{"compound": "Y3InS6", "space_group": "R3", "method": "r2SCAN", "volume [Å³/atom]": 25}
{"compound": "B2 RuAl", "space_group": "Pm-3m", "system": "+0.5% biaxial strain in the (110) plane", "method": "PBEsol", "volume [Å³/atom]": 13, "measured": "unstrained RuAl (Pm-3m): volume 13.39 Å³/atom (diffraction)"}
{"compound": "SnAl2ZnN4", "space_group": "I-4, no. 82", "method": "HISS", "volume [Å³/atom]": 12}
{"compound": "orthorhombic perovskite InYO3", "system": "(010) plane strained biaxially by -1.6%", "method": "PET-OMat-S+D3(BJ) (machine-learned potential)", "volume [Å³/atom]": 13, "measured": "unstrained InYO3 (P63cm): volume 13.86 Å³/atom (diffraction)"}
{"compound": "C49 HfSi2", "space_group": "Cmcm, no. 63", "method": "SG4", "volume [Å³/atom]": 16, "measured": "volume 16.23 Å³/atom (diffraction)"}
{"compound": "Hf2PbSrO6", "space_group": "Imm2, no. 44", "method": "PET-OMAD-S (machine-learned potential)", "volume [Å³/atom]": 14}
{"compound": "β-Li3N", "space_group": "P63/mmc", "method": "PBEsol+D3(BJ)", "volume [Å³/atom]": 8, "measured": "Li3N (P6/mmm): volume 11.36 Å³/atom (diffraction)"}
{"compound": "PbCdSSe", "space_group": "P63mc", "system": "at 1 GPa", "method": "r2SCAN+rVV10", "volume [Å³/atom]": 27}
{"compound": "Ga5N2P2Sb", "space_group": "R3m, no. 160", "method": "HSEsol", "volume [Å³/atom]": 18}
{"compound": "Li3Ba2SrP3", "space_group": "R32", "method": "PBEsol", "volume [Å³/atom]": 24}
{"compound": "Nb5Ge", "space_group": "Cmmm, no. 65", "method": "PBEsol", "volume [Å³/atom]": 17}
{"compound": "Ti4MoWAl6", "space_group": "C2/m", "system": "-0.8% uniaxial strain along [010]", "method": "r2SCAN+SOC", "volume [Å³/atom]": 16}
{"compound": "D019 Ir3Mo", "system": "(11-20) plane strained biaxially by +2.4%", "method": "PBEsol", "volume [Å³/atom]": 15, "measured": "unstrained Ir3Mo (P63/mmc): volume 14.29 Å³/atom (diffraction)"}
{"compound": "PbCdF6", "space_group": "R-3, no. 148", "method": "optB88-vdW", "volume [Å³/atom]": 15}
{"compound": "Al6PAs5", "space_group": "C222", "system": "-0.75% biaxial strain in the (001) plane", "method": "OFR2", "volume [Å³/atom]": 22}
{"compound": "Si5Ge3Sn2", "space_group": "R3m, no. 160", "method": "LDA", "volume [Å³/atom]": 23}
{"compound": "TiPtCuIn", "space_group": "F-43m", "method": "LAK", "volume [Å³/atom]": 16}
{"compound": "Y2SrP", "space_group": "R-3m, no. 166", "method": "optB88-vdW", "volume [Å³/atom]": 33}
{"compound": "SbN", "space_group": "C2/m, no. 12", "method": "optB88-vdW", "remark": "doubtful: it relaxed to a cell whose proportions differ from the given one's by over 8%", "volume [Å³/atom]": 29}
{"compound": "ZrSn2SiO8", "space_group": "Cmm2", "method": "r2SCAN", "volume [Å³/atom]": 11}
{"compound": "Ag3SbO4", "space_group": "R3c, no. 161", "method": "LDA", "remark": "doubtful", "volume [Å³/atom]": 14}
{"compound": "Fe2CoGe", "space_group": "P4/mmm", "method": "r2SCAN", "remark": "doubtful", "volume [Å³/atom]": 12}
{"compound": "PdNbTa", "space_group": "P4/nmm, no. 129", "method": "MACE-MPA-0 (machine-learned potential)", "volume [Å³/atom]": 17}
{"compound": "NaAlP2Se6", "space_group": "C2", "method": "r2SCAN+D3(BJ)-ATM", "volume [Å³/atom]": 24}